Q: What does PBE+D3(BJ) give for ordered In0.5Ga0.5Se [#160]?
A: The volume is 26.7 Å^3/atom.

Task: estimate the PET-OMat-S (machine-learned potential) result for ordered HfGe0.5Si1.5 [#5].
Answer: volume 16.7 Å^3/atom

Q: What does PET-MAD-S 1.6 (machine-learned potential) give for Ag1 Cl2 Li1 [#166]?
A: The volume is 19.3 Å^3/atom.

Task: estimate the MACE-MPA-0 (machine-learned potential) result for BeZn2S3 [P3m1].
Answer: volume 18.3 Å^3/atom

Task: estimate the PET-OMat-S (machine-learned potential) result for NiCuAl [P3m1].
Answer: volume 12.4 Å^3/atom

Task: estimate the GGA-PBEsol result for Cu2InAlO4 [P-3m1].
Answer: volume 11.7 Å^3/atom

Task: estimate the PET-OMat-S+D3(BJ) (machine-learned potential) result for Be2 Cd1 Hg1 S4 [#156].
Answer: volume 19.2 Å^3/atom

Q: What does SevenNet-0 (machine-learned potential) give for Mo1 Si6 W2 [#21]?
A: The volume is 13.6 Å^3/atom.

Task: estimate the GGA-PBEsol result for Ba3 O8 Sr1 Zr2 [#38].
Answer: volume 16.3 Å^3/atom

Task: estimate the GGA-PBE result for VAlBi [P3112].
Answer: volume 18.8 Å^3/atom

Task: estimate the GGA-PBE result for Hf2Ni2SiGe [P-4m2].
Answer: volume 16.4 Å^3/atom

In the lab, AlN (P63mc) shows a volume of 10.43 Å³/atom (diffraction).
Q: What does rVV10 give for aluminum nitride [#187]?
A: The volume is 12.9 Å^3/atom.

Task: estimate the GGA-PBEsol result for As2 Hf1 Mg1 [#122].
Answer: volume 27.1 Å^3/atom

Task: estimate the PET-OMAD-S (machine-learned potential) result for Ag1 Cl3 Cu2 [#119].
Answer: volume 20.5 Å^3/atom

Task: estimate the r²SCAN+D3(BJ) result for S1 Te1 Ti1 [#156].
Answer: volume 23.2 Å^3/atom

Q: What does SevenNet-l3i5 (machine-learned potential) give for Bi1 In2 Sb1 [#11]?
A: The volume is 30.5 Å^3/atom.